Computed values

AlIn3O4 (space group Amm2) was studied in HSE, where its formation energy from the elements equals -1.65 eV/atom.
Within HSE, YZrCu2Ga2 (space group P-6m2) is found to have a DOS near E_F (about ±0.2 eV) of 0.637 states/eV per atom, an isotropic shear modulus μ (Hill approximation) of 60.41 GPa, a Young's modulus E in the Hill approximation of 150.1 GPa, an elastic tensor component C11 of 203.7 GPa, an elastic tensor component C12 of 52.10 GPa and an elastic tensor component C13 of 62.37 GPa.
Within PBEsol+SOC, Gd6As2PSb3 (space group C2/m) is found to have a DOS near E_F (about ±0.4 eV) of 0.448 states/eV per atom, a maximum local spin moment of 6.748 Bohr magnetons and a max. abs. orbital moment on a single atom of 0.044 Bohr magnetons.
CaMgSn2O6 (space group R3) was studied in HSE06+BSE, where its BSE refractive index at 589 nm equals 2.039.
FePb3SeTe3 (space group R3m) was studied in r²SCAN (remark: not the ground state), where its maximum local spin moment equals 3.511 Bohr magnetons.
Measurements on LiAsF6 (R-3) find a highest zone-centre phonon of 712 cm⁻¹ (powder, infrared absorption). LiAsF6 (space group R-3) was studied in WC (remark: without LO-TO splitting), where its highest optical phonon frequency at Γ equals 646 cm-1.
InB2N2P (space group I-4m2) was studied in r²SCAN, where its volume per atom equals 10.8 Å3/atom.
TaNi2Si2 (space group Fmmm) was studied in MACE-MPA-0 (machine-learned potential), where its Γ-point frequency of the computational cell's topmost phonon branch equals 531.9 cm-1.
Within r²SCAN, RhAg (space group Pm-3m) is found to have a net spin moment of 0.55 Bohr magnetons per atom.
V6B3C (space group Amm2) was studied in GGA-PBEsol, where its lowest Γ-point phonon frequency excluding acoustic modes (imaginary reported as negative) equals 240.3 cm-1.
K3Sc3Se2STe3 (space group Cm) (ε_[100] = +1.6%, uniaxial) was studied in r²SCAN, where its longest Sc bond length in the first coordination shell equals 2.979 Å and its avg. transverse strain ε_T equals -0.389 %.
KAcSnPbSe4 (space group I-4m2) was studied in r²SCAN, where its theoretical E_gap equals 0.65 eV.
ScHfIr2 (space group P4/mmm) was studied in GGA-PBEsol, where its bulk modulus K equals 189 GPa.
Within PET-OMat-S (machine-learned potential), Sr2PtAu (space group Amm2) is found to have a volume per atom of 28.5 Å3/atom.
Within PET-OMat-S (machine-learned potential), MgHg4STe4 (space group I-4m2) (at 1.5 GPa) is found to have a volume per atom of 33.0 Å3/atom.
wurtzite BeO (space group P63mc) was studied in r2SCAN0 (remark: doubtful: it includes the strain energy of another functional's geometry), where its E − E_ZB equals -8.24 meV/atom.